DFT results

compound	symmetry	system	method	remark	result	lab value
rhombohedral BaTiO$_3$	R3m	-	r²SCAN	doubtful	hole mass (harmonic mean over directions) 1.210 m_e	-
tetragonal InAl$_2$PAs$_2$	I$\bar{4}$m2	-	GGA-PBEsol	-	hole mass (harmonic mean over directions) 0.200 m_e; shear modulus (Hill average) 35.75 GPa; Young's modulus (Hill average) 91.82 GPa; elastic constant C11 127.6 GPa; elastic constant C12 32.30 GPa	-
trigonal CaMg$_2$Bi$_2$	P$\bar{3}$m1	-	r²SCAN+D3(BJ)	-	hole mass (harmonic mean over directions) 0.158 m_e	hole mass 0.46 m_e (single crystal, density-of-states mass from room-temperature Seebeck and Hall data)
tetragonal GaAl$_2$BN$_4$	I$\bar{4}$2m	+1.6% biaxial strain in the (100) plane	rVV10	-	hole mass (harmonic mean over directions) 0.593 m_e	-
w-BN	P63mc	-	LDA	-	hole mass (harmonic mean over directions) 0.696 m_e	-
cuprite (Cu$_2$O)	-	-1% biaxial strain in the (001) plane	WC	-	hole mass (harmonic mean over directions) 0.374 m_e; energy relative to the unstrained cell 0.461 meV/atom; mean in-plane stress, positive in tension -0.408 GPa	unstrained Cu2O (cuprite, Pn-3m): hole mass 0.58 m_e
LiF	-	+1.5% uniaxial strain along [001], other dimensions held	r²SCAN	doubtful	hole mass (harmonic mean over directions) 2.283 m_e	-
MgO	-	-0.8% uniaxial strain along [001]	LAK	-	hole mass (harmonic mean over directions) 0.916 m_e; energy relative to the unstrained cell 0.585 meV/atom; uniaxial stress, positive in tension -2.267 GPa	-
trigonal BeZn$_2$S$_3$	P3m1	+2% biaxial strain in the (10-10) plane	GGA-PBEsol	-	hole mass (harmonic mean over directions) 0.442 m_e; energy relative to the unstrained cell 6.408 meV/atom; mean in-plane stress, positive in tension 3.001 GPa	-
rock-salt SrS	Fm-3m	+3.6% biaxial strain in the (001) plane, other dimensions held	LDA	-	hole mass (harmonic mean over directions) 0.508 m_e; energy relative to the unstrained cell 27.47 meV/atom; mean in-plane stress, positive in tension 4.428 GPa	-
rhombohedral ordered AlSb$_{0.75}$As$_{0.25}$	R3m	-	GGA-PBEsol	-	hole mass (harmonic mean over directions) 0.180 m_e; shear modulus (Hill average) 30.40 GPa; Young's modulus (Hill average) 77.42 GPa; elastic constant C11 102.0 GPa; elastic constant C12 35.98 GPa	-
rhombohedral ZnSiN$_2$	R3m	-	GGA-PBEsol	-	hole mass (harmonic mean over directions) 0.581 m_e; shear modulus (Hill average) 92.95 GPa; Young's modulus (Hill average) 239.2 GPa; elastic constant C11 337.0 GPa; elastic constant C12 123.5 GPa	-